Computed values

Task: estimate the GGA-PBEsol result for Al$_3$AsP$_2$ (space group #156) (remark: without LO-TO splitting).
Answer: highest optical phonon frequency at Γ 434 cm-1

Task: estimate the PBE+D3(BJ) result for CdZnNCl (space group #156) (remark: without LO-TO splitting).
Answer: highest optical phonon frequency at Γ 595 cm-1

Q: What does optB88-vdW give for 1T-HfSe2 (space group P-3m1) (remark: without LO-TO splitting)?
A: The highest optical phonon frequency at Γ is 212 cm-1.

Q: What does GGA-PBEsol give for TlIn2P3 (space group P3m1) (+3% uniaxial strain along [1-100]) (remark: without LO-TO splitting)?
A: The highest optical phonon frequency at Γ is 318 cm-1.

Q: What does GGA-PBEsol give for YSc$_2$N$_3$ (space group #71) (remark: without LO-TO splitting)?
A: The highest optical phonon frequency at Γ is 549 cm-1.

Task: estimate the PW91 result for RuSi$_2$ (space group #225) (remark: without LO-TO splitting).
Answer: highest optical phonon frequency at Γ 243 cm-1

Task: estimate the GGA-PBE result for NaLaBiI (space group #123) (remark: without LO-TO splitting).
Answer: highest optical phonon frequency at Γ 113 cm-1

Q: What does GFN1-xTB (tight binding) give for Ni$_4$GeSi$_3$ (space group #6) (remark: doubtful: it relaxed to a cell whose proportions differ from the given one's by over 8%; without LO-TO splitting)?
A: The highest optical phonon frequency at Γ is 297 cm-1.

Task: estimate the SevenNet-l3i5 (machine-learned potential) result for Pb$_3$Sn$_2$O$_7$ (space group #139) (remark: without LO-TO splitting).
Answer: highest optical phonon frequency at Γ 645 cm-1

Task: estimate the LDA result for α-Sn (space group Fd-3m) (+1.5% biaxial strain in the (001) plane, other dimensions held) (remark: without LO-TO splitting).
Answer: highest optical phonon frequency at Γ 185 cm-1
Experiment gives Sn (diamond cubic (alpha-Sn), Fd-3m) a highest zone-centre phonon of 198 cm⁻¹ (film, 300 K, Raman spectroscopy).

Q: What does GGA-PBE give for InAlN2 (space group P3m1) (remark: without LO-TO splitting)?
A: The highest optical phonon frequency at Γ is 691 cm-1.

Q: What does r²SCAN give for rutile-type magnesium dihydride (remark: without LO-TO splitting)?
A: The highest optical phonon frequency at Γ is 1518 cm-1.

Q: What does rigid-ion Morse (force field) give for MnZnO2 (space group P3m1) (remark: not the ground state; without LO-TO splitting)?
A: The highest optical phonon frequency at Γ is 646 cm-1.

Q: What does SevenNet-0 (machine-learned potential) give for SrCd2Sb2 (space group P-3m1) (remark: without LO-TO splitting)?
A: The highest optical phonon frequency at Γ is 122 cm-1.

Task: estimate the GGA-PBE result for KNaBiNbO6 (space group Pmmm) (remark: without LO-TO splitting).
Answer: highest optical phonon frequency at Γ 746 cm-1

Task: estimate the GGA-PBE result for cubic strontium hafnium oxide (space group #221) (-0.8% [110] uniaxial strain) (remark: without LO-TO splitting).
Answer: highest optical phonon frequency at Γ 579 cm-1

Task: estimate the rigid-ion Morse (force field) result for Ba2ZrSnO6 (space group P4/mmm) (remark: without LO-TO splitting).
Answer: highest optical phonon frequency at Γ 846 cm-1

Task: estimate the PET-OMat-S (machine-learned potential) result for tritin tetranitride (space group #220) (remark: without LO-TO splitting).
Answer: highest optical phonon frequency at Γ 681 cm-1

Q: What does r2SCAN+D4 give for CsS$_2$O$_6$ (space group #166) (remark: without LO-TO splitting)?
A: The highest optical phonon frequency at Γ is 778 cm-1.

Task: estimate the LDA result for SbGaAs$_2$ (space group #160) (remark: without LO-TO splitting).
Answer: highest optical phonon frequency at Γ 276 cm-1

Q: What does GFN1-xTB (tight binding) give for SbGa$_2$AlP$_4$ (space group #115) (remark: without LO-TO splitting)?
A: The highest optical phonon frequency at Γ is 385 cm-1.

Q: What does SevenNet-0 (machine-learned potential) give for CrFeHgZn (space group #99) (remark: not the ground state; without LO-TO splitting)?
A: The highest optical phonon frequency at Γ is 193 cm-1.

Task: estimate the GFN1-xTB (tight binding) result for wurtzite indium monophosphide (space group #186) ([11$\bar{2}$0], [1$\bar{1}$00] shear strain component = +4.5%) (remark: without LO-TO splitting).
Answer: highest optical phonon frequency at Γ 337 cm-1
Experimentally, unstrained InP (zinc blende, F-43m) has a highest zone-centre phonon of 302 cm⁻¹ (confocal micro-Raman).

Task: estimate the SCAN result for SnGe (space group #186) (remark: without LO-TO splitting).
Answer: highest optical phonon frequency at Γ 237 cm-1

Task: estimate the PBEsol+D3(BJ) result for SrCd (space group #221) (remark: without LO-TO splitting).
Answer: highest optical phonon frequency at Γ 118 cm-1

Task: estimate the EAM (force field) result for WPt (space group #123) (remark: without LO-TO splitting).
Answer: highest optical phonon frequency at Γ 148 cm-1

Task: estimate the GGA-PBEsol result for cubic BaTiO3 (space group Pm-3m) (+0.5% uniaxial strain along [110]) (remark: without LO-TO splitting).
Answer: highest optical phonon frequency at Γ 467 cm-1
In experiments on unstrained BaTiO3 (tetragonal perovskite, P4mm), the highest zone-centre phonon is 520 cm⁻¹ (powder, 300 K, Raman spectroscopy).

Q: What does MACE-MPA-0 (machine-learned potential) give for CaInCo2Al8 (space group Cmmm) (remark: without LO-TO splitting)?
A: The highest optical phonon frequency at Γ is 445 cm-1.

Task: estimate the SevenNet-0 (machine-learned potential) result for Ba$_2$ZrRuO$_6$ (space group #123) (remark: without LO-TO splitting).
Answer: highest optical phonon frequency at Γ 621 cm-1

Q: What does GGA-PBE give for K4SbTaO6 (space group P3) (-4.5% uniaxial strain along [0001]) (remark: without LO-TO splitting)?
A: The highest optical phonon frequency at Γ is 766 cm-1.

Task: estimate the GGA-PBEsol result for a sheet of SrPbPBr (remark: without LO-TO splitting).
Answer: highest optical phonon frequency at Γ 277 cm-1

Q: What does GGA-PBE give for CaPbSn$_2$O$_6$ (space group #123) (remark: without LO-TO splitting)?
A: The highest optical phonon frequency at Γ is 749 cm-1.